- Ru2IrCo4 [R3m], (11-20) surface, 3.9 Å film: r²SCAN DOS within ~0.2 eV of E$_{F}$ 1.032 states/eV per atom, spin polarization ratio near the Fermi energy -37.98 %, largest single-site spin moment (m$_{max}$) 2.169 μB
- FrNa$_{2}$Bi intermetallic [Pmmn], (010) face, 7.6 Å thick layer: r²SCAN electron affinity χ 2.24 eV
- 2H-BaNiO3 [P63/mmc], (11-20) surface, 8.4 Å film: r²SCAN+rVV10 surface energy 1.24 J/m2
- niobium copper silicide Nb$_{2}$CuSi$_{2}$ [Immm], (100) face, 12.8 Å thick layer: PET-OMAD-S (machine-learned potential) surface energy 2.48 J/m2
- vanadium oxide V$_{2}$O$_{3}$ [C2/m]: r²SCAN volume 9.6 Å³ per atom; vs experiment: V2O3 (R-3c): volume 9.91 Å³/atom (diffraction)
- TiAl3-type InPd$_{3}$, Lu$_{\mathrm{Pd}}$ (site 1 of 2), Lu doping level: 4.17%: GGA-PBEsol DOS within ~0.4 eV of E$_{F}$ 0.431 states/eV per atom
- Ta2NbW2Mo2 [Amm2]: PET-MAD-S 1.6 (machine-learned potential) formation energy from the elements -0.04 eV/atom
- InGaAlAs3 [P3m1], (11-20) surface, 10.3 Å film: LDA electron affinity χ 4.42 eV
- WRuCu2Al6 [Amm2], neutral Ru-on-Al antisite (site 1 of 6), 30-atom cell, from the pure elements: HSE (remark: doubtful: it includes the strain energy of another functional's geometry) ΔE$_{f}$ 0.27 eV
- titanium selenide Ti$_{5}$Se$_{4}$ [I4/m], Sn$_{\mathrm{Ti}}$ (7-fold site), 1 in every 15 substituted: optB88-vdW DOS within ~0.4 eV of E$_{F}$ 0.718 states/eV per atom
- NiCu [C2/m], (001) surface, 11.5 Å film: LDA work function φ 4.57 eV
- Ti4ZnInO2 [P-6m2], neutral Ti-on-In antisite, 32-atom cell: r²SCAN DOS within ~0.4 eV of E$_{F}$ 0.590 states/eV per atom